SnGaSr<sub>2</sub>N (012) (P2<sub>1</sub>/m, #11)
functional: r2SCAN
γ<sub>surf</sub>: 0.62 J/m^2

In7AlSb8 (F-43m)
functional: HSE06
cell volume per atom: 34.2 Å³/atom

Cu2CdSiTeSe3 (Cm)
functional: r²SCAN+rVV10, without spin-orbit coupling, over all directions
electron band mass: 0.12 m₀

BaTbAgS3 (C2/m)
functional: HSE06
enthalpy of formation: -1.83 eV/atom

TaHf<sub>3</sub>N<sub>4</sub> (Pm-3m, #221)
functional: r2SCAN
net magnetic moment μ: 0.00 μ_B/atom

CuPt<sub>2</sub>Ti (P4/mmm, #123)
functional: r²SCAN+rVV10
remark: the magnetic order is undecided
net magnetic moment μ: 0.00 μ_B/atom

La2Ni4Sn3Ge (P-4m2), (112) surface
functional: the study of adsorption in HSE06+D4 (starting from r²SCAN's structures)
energy change on hydrogen adsorption using the HSE06 hybrid functional with Grimme's D4 dispersion: -0.53 eV
ΔE<sub>ads</sub>(CO) at the HSE06-D4 level: -1.90 eV
E<sub>ads</sub>(H) − E<sub>ads</sub>(CO) (HSE06+D4): 1.37 eV

SnCu<sub>2</sub>SeS<sub>2</sub> (Cmc2<sub>1</sub>, #36)
functional: HSE06
calculated bandgap: 0.61 eV

PtMgGd (20-21) (P-62m, #189)
functional: r2SCAN
γ<sub>surf</sub>: 1.16 J/m^2

CaMgSi2N4 (I-4)
functional: r2SCAN
net magnetic moment μ: 0.00 μ_B/atom

Hf<sub>8</sub>GeC<sub>3</sub>N<sub>16</sub> (P-3m1, #164)
functional: r²SCANh
calculated band gap with SOC: 2.84 eV
density ρ: 8.23 g/cm³
decomposition energy (negative if stable): 129 meV per atom

Ti<sub>8</sub>CN<sub>7</sub> (Fm-3m, #225)
functional: PBEsol
rigidity modulus: 206 GPa
Young's modulus E: 502 GPa

Hf4NiGe4 (C2/m)
functional: r2SCAN
density ρ: 11.48 g/cm³
decomposition energy (negative if stable): 45 meV per atom
cohesive energy of the solid: 5.79 eV/atom
DOS at E<sub>F</sub>: 0.48 per eV per atom

Sc6Bi5Te (C2/m)
functional: r²SCAN+rVV10
bulk modulus: 67 GPa

Fe<sub>5</sub>B<sub>6</sub> (Cmmm, #65)
functional: r2SCAN
density ρ: 6.62 g/cm³
decomposition energy (negative if stable): 53 meV per atom
cohesive energy of the solid: 5.67 eV/atom
DOS at E<sub>F</sub>: 0.47 per eV per atom

holmium ferrite (Pnma, #62)
functional: HSE06
remark: 4f levels left out
calculated bandgap: 3.64 eV
measured: band gap = 2.07 eV (orthorhombic GdFeO3-type perovskite, powder, 300 K, UV-Vis-NIR absorption)